Task: estimate the WC result for lanthanum scandium oxide in P3m1, #156.
Answer: hole eff. mass (directional harmonic avg.) 1.980 m₀

Q: What does PBE give for TlIn2P3 in I-4m2, #119?
A: The lowest optical-branch frequency at the BZ center (negative for an imaginary mode) is 46.85 1/cm.

Task: estimate the r2SCAN result for In2ScAlN4 in Cm, #8 (-1% uniaxial strain along [100]).
Answer: average volume per atom 13.9 Å^3/atom

Task: estimate the r2SCAN result for IrCo3Si4 in R3, #146 (+1.5% shear strain between [0001] and [1-100]).
Answer: strain energy 0.831 meV atom⁻¹ and shear stress 1.600 GPa

In experiments on unstrained SrSb2O6 (P-31m), the volume is 14.35 Å³/atom (294 K, diffraction).
Q: What does PBE+D3(BJ) give for PbSb2O6-type strontium metaantimonate in P-31m, #162 (-1% uniaxial strain along [0001])?
A: The average volume per atom is 15.1 Å^3/atom.

Measurements on BaFCl (tetragonal, P4/nmm) find a density of 4.51 g/cm³ (291 K).
Q: What does LDA give for BaFCl in F-43m, #216?
A: The lattice parameter a is 6.739 angstrom, the density is 4.161 g/cm3, the mean distance to the closest neighbouring atom is 2.918 angstrom, the shortest center-to-vertex distance in the Ba coordination polyhedron is 2.918 angstrom and the distance from barium to the furthest atom in its first coordination sphere is 2.918 angstrom.

Q: What does SevenNet-l3i5 (machine-learned potential) give for Hf3Zr2Si4N in R3m (remark: doubtful: it relaxed to a cell whose proportions differ from the given one's by over 8%)?
A: The enthalpy of formation is -0.81 eV per atom.

Q: What does PBE give for Mg4Se3S in Pm-3m, #221?
A: The density is 3.780 g/cm3, the mean distance to the closest neighbouring atom is 2.719 angstrom, the lattice parameter a is 5.438 angstrom and the average distance from the Mg site to its 6 nearest neighbors is 2.719 angstrom.

Q: What does LDA give for Sn2SSe3 in P3m1, #156 (remark: doubtful: it includes the strain energy of another functional's geometry)?
A: The enthalpy of formation is -0.16 eV per atom.

Task: estimate the PBE result for TaNi6Ge3Si3 in P-6m2, #187 (remark: doubtful: it includes the strain energy of another functional's geometry).
Answer: enthalpy of formation -0.31 eV per atom

Task: estimate the PBE result for SiGe in P2/c, #13.
Answer: density 4.838 g/cm3, mean distance to the closest neighbouring atom 2.539 angstrom, lattice parameter a 2.752 angstrom, cell length b 7.135 angstrom, c lattice constant 3.784 angstrom and β (conventional cell) 111.5 degrees

Task: estimate the rev-vdW-DF2 result for a sheet of AlN (-0.8% biaxial strain in its plane).
Answer: strain energy 3.710 meV atom⁻¹ and average in-plane stress (tensile positive) -1.756 N/m

Task: estimate the PET-OMAD-S (machine-learned potential) result for Zr3Si3N8 in R3, #146.
Answer: Hill-averaged shear modulus G_H 62.14 GPa, modulus of elasticity (Hill average) 156.4 GPa, elastic stiffness c11 166.6 GPa, elastic stiffness c12 60.09 GPa, elastic stiffness c13 59.52 GPa and elastic stiffness c33 315.8 GPa

Experiment gives unstrained LiZnP (zincblende, F-43m) a static permittivity of 9.6.
Q: What does PBEsol give for Nowotny–Juza lithium zinc phosphide (+2% biaxial strain in the (001) plane, other dimensions held)?
A: The static ε_r is 16.5.

Task: estimate the PBEsol result for Li4Co3NiO8 in R-3m (remark: doubtful).
Answer: largest local magnetic moment (spin contribution) 0.822 Bohr magnetons

Q: What does mBJ give for Mg2Cd3SeTe4 in R3m?
A: The hole eff. mass (directional harmonic avg.) is 0.456 m₀.

Task: estimate the PBE+D3(BJ) result for MoW3Te8 in Pm (-3.6% uniaxial strain along [100]) (remark: doubtful: the cells may differ in a second way, such as a distortion that only some of them made, so their differences needn't come from the stated change).
Answer: mean transverse strain ε_trans 1.542 %

Task: estimate the PBE result for SbIn2Bi3 in P-6m2, #187 (-1.5% biaxial strain in the (10-10) plane) (remark: doubtful: the k-mesh, or the interpolation on it, may be too coarse).
Answer: electronic DOS in a window of about ±0.2 eV centered on the Fermi energy 0.582 states/eV per atom

Q: What does PBE give for CSi9 in I-4, #82?
A: The average volume per atom is 17.9 Å^3/atom.

Task: estimate the r2SCAN result for Zr2InC MAX phase (+3% biaxial strain in the (0001) plane, other dimensions held).
Answer: mean distance to the closest neighbouring atom 2.566 angstrom, shortest center-to-vertex distance in the Zr coordination polyhedron 2.344 angstrom and distance from zirconium to the furthest atom in its first coordination sphere 2.344 angstrom

Task: estimate the LDA result for a sheet of Ga4N3Cl3 (-1% uniaxial strain along a shortest lattice vector).
Answer: effective mass of electrons 0.38 m₀

Q: What does LDA give for NiAs-type titanium(II) sulfide (+2.25% biaxial strain in the (0001) plane, other dimensions held)?
A: The lowest optical-branch frequency at the BZ center (negative for an imaginary mode) is 246.6 1/cm.

Task: estimate the EAM (force field) result for Mg2Ni in P6222 (at 20 GPa) (remark: doubtful: it relaxed to a cell whose proportions differ from the given one's by over 8%).
Answer: average volume per atom 15.9 Å^3/atom

Q: What does MACE-MPA-0 (machine-learned potential) give for Mg2CuZnO4 in Amm2?
A: The average volume per atom is 12.7 Å^3/atom.

Task: estimate the LAK result for CrFeBr4 in Cm, #8.
Answer: net spin moment 1.33 μB per atom

When Al (Fm-3m) is measured, the shear modulus is 26 GPa (fcc), the Young's modulus is 70 GPa (thin rod), the C11 is 106.75 GPa (single crystal, 298 K), the C12 is 62.2 GPa (single crystal, 293 K, isothermal) and the C44 is 28 GPa (fcc, single crystal, 300 K, literature measurements).
Task: estimate the MACE-MPA-0 (machine-learned potential) result for Al in Fm-3m.
Answer: Hill-averaged shear modulus G_H 27.56 GPa, modulus of elasticity (Hill average) 74.33 GPa, elastic stiffness c11 115.0 GPa, elastic stiffness c12 65.06 GPa and elastic stiffness c44 29.42 GPa

Q: What does PET-OMat-S+D3(BJ) (machine-learned potential) give for Sc3InAl3N7 in I4mm?
A: The lowest optical-branch frequency at the BZ center (negative for an imaginary mode) is -58.88 1/cm.

Q: What does PBEsol give for TaW4 in C2/m, #12?
A: The lattice parameter a is 13.08 angstrom, the cell length b is 4.485 angstrom, the c lattice constant is 2.754 angstrom, the density is 19.01 g/cm3, the mean distance to the closest neighbouring atom is 2.727 angstrom and the β (conventional cell) is 98.03 degrees.

Q: What does PBE give for MoSn3S8 in R-3m, #166 (+1% biaxial strain in the (0001) plane)?
A: The electronic DOS in a window of about ±0.4 eV centered on the Fermi energy is 0.478 states/eV per atom, the strain energy is 0.983 meV atom⁻¹ and the direction-averaged in-plane stress σ_ip (positive for tension) is 0.664 GPa.

Task: estimate the PBE+D3(BJ) result for rock-salt tin antimonide in Fm-3m, #225.
Answer: electronic DOS in a window of about ±0.2 eV centered on the Fermi energy 0.431 states/eV per atom and average v_F 13.66 10⁵ m/s

Task: estimate the LDA result for Ca2ScTaO6 in P4/mmm, #123.
Answer: enthalpy of formation -3.45 eV per atom

Task: estimate the PET-OMat-S (machine-learned potential) result for YSc4N5 in Immm, #71.
Answer: lowest optical-branch frequency at the BZ center (negative for an imaginary mode) 147.3 1/cm